Simulation summary

According to r2SCAN, V3Co2Ni3Pt4 (I-4m2) has a volume per atom of 12.8 Å^3/atom.

According to r²SCAN+rVV10, LaC$_{9}$ (C2/m, #12) (no spin) has a volume per atom of 10.4 Å^3/atom.

According to PBE, ScRh$_{3}$Si$_{2}$ (P6/mmm, #191) has a volume per atom of 15.6 Å^3/atom.

At the r²SCAN+rVV10 level, Ca$_{4}$Sb$_{3}$ (I-43d, #220) shows a volume per atom of 29.9 Å^3/atom.

At the r2SCAN level, MgZnO$_{2}$ (I4$_{1}$/amd, #141) shows a volume per atom of 9.5 Å^3/atom.

At the r2SCAN level, CsAl$_{2}$NbO$_{6}$ (P-1, #2) shows a volume per atom of 14.1 Å^3/atom.

At the PBE level, LiPd2Cu (Fm-3m) shows a volume per atom of 13.6 Å^3/atom.

According to r²SCAN+U+rVV10, BaMnF4 (Cmc21) has a volume per atom of 15.6 Å^3/atom. Experimentally, BaMnF4 (Cmc21) has a volume of 16.13 Å³/atom (296 K, diffraction).

According to r²SCAN+rVV10, KCdSb (P4/nmm, #129) has a volume per atom of 31.4 Å^3/atom.

At the r²SCAN+rVV10 level, Tl2PbSnF6 (R3) shows a volume per atom of 19.1 Å^3/atom.

According to r2SCAN, hexagonal CaCeRhAs₂ (P6₃mc, No. 186) has a volume per atom of 22.8 Å^3/atom.

According to r2SCAN, Mn2Ni3Sb2 (I-42d) has a volume per atom of 15.1 Å^3/atom.

According to r²SCAN+U, Ba2Co2O5 (P4/mmm) has a volume per atom of 14.0 Å^3/atom.

According to r²SCAN+U+rVV10, SrCrTeO6 (P-421m) has a volume per atom of 14.6 Å^3/atom.

According to r²SCAN+rVV10, HgGa$_{2}$Te$_{4}$ (C2/m, #12) has a volume per atom of 31.5 Å^3/atom.

According to r²SCAN+rVV10, HBO$_{2}$ (P2$_{1}$, #4) has a volume per atom of 6.3 Å^3/atom. In experiments on HBO2 (P21/c), the volume is 8.87 Å³/atom (diffraction).

At the r²SCAN+rVV10 level, La$_{2}$I$_{3}$ (C2/m, #12) shows a volume per atom of 40.3 Å^3/atom.

According to r2SCAN, La2Au6Sb3 (C2/m) (no spin) has a volume per atom of 24.6 Å^3/atom.

According to r2SCAN, chalcopyrite BeSnAs$_{2}$ has a volume per atom of 22.2 Å^3/atom.

According to PBE, Rb$_{2}$Hg$_{3}$Te$_{4}$ (Ibam, #72) has a volume per atom of 39.2 Å^3/atom.

According to r2SCAN, ZrFe$_{2}$Ge$_{2}$ (I4/mmm, #139) has a volume per atom of 15.4 Å^3/atom.

At the r²SCAN+U level, CsMnF$_{4}$ (Pbam, #55) shows a volume per atom of 16.7 Å^3/atom. Experimentally, CsMnF4 (P4/nmm) has a volume of 16.66 Å³/atom (diffraction).

According to r2SCAN, YMnAs2 (R-3m) has a volume per atom of 21.2 Å^3/atom.

According to r²SCAN+rVV10, RbVF3 (Pm-3m) has a volume per atom of 14.4 Å^3/atom. As measured, it has a volume of 14.63 Å³/atom (diffraction).